With GW (G₀W₀@LDA), we obtain for SnPtS4 (space group P3m1) a calculated E_g of 1.25 eV.

With r²SCAN, we obtain for rhombohedral BaTiO3 (space group R3m) a calculated E_g of 2.76 eV. Experimentally, BaTiO3 (P4mm) has a band gap of 3.2 eV.

With HSE03, we obtain for Sc2InN3 (space group P-3m1) (+2.4% biaxial strain in the (0001) plane, other dimensions held) a calculated E_g of 2.00 eV.

With LDA, we obtain for In2PSb (space group P3m1) (+1% biaxial strain in the (11-20) plane) a calculated E_g of 0.00 eV.

Calculations on La2PtSnO6 (space group R-3) with GGA-PBEsol yield a calculated E_g of 0.00 eV.

Calculations on Zn2SeS (space group P3m1) with GGA-PBE yield a calculated E_g of 1.56 eV.

With B3LYP, we obtain for SrCaHf2O6 (space group P4/mmm) a calculated E_g of 5.63 eV.

Calculations on zinc-blende GaN (space group F-43m) (+1.5% uniaxial strain along [111]) with mBJ yield a calculated E_g of 2.82 eV. In experiments on unstrained GaN (zincblende, F-43m), the band gap is 3.3 eV (0 K, direct).

Calculations on WMoP2As2 (space group Cm) (+2% uniaxial strain along [001], other dimensions held) with vdW-DF-cx yield a calculated E_g of 0.00 eV.

Calculations on HgMg3S2Se2 (space group P3m1) with r²SCAN yield a calculated E_g of 1.61 eV.

With HSE06@PBE, we obtain for Zn4Se3O (space group P-43m) a calculated E_g of 1.19 eV.

With HSE06@PBE, we obtain for Ba2PbGeF12 (space group C2/m) (-4.5% uniaxial strain along [010], other dimensions held) a calculated E_g of 5.58 eV.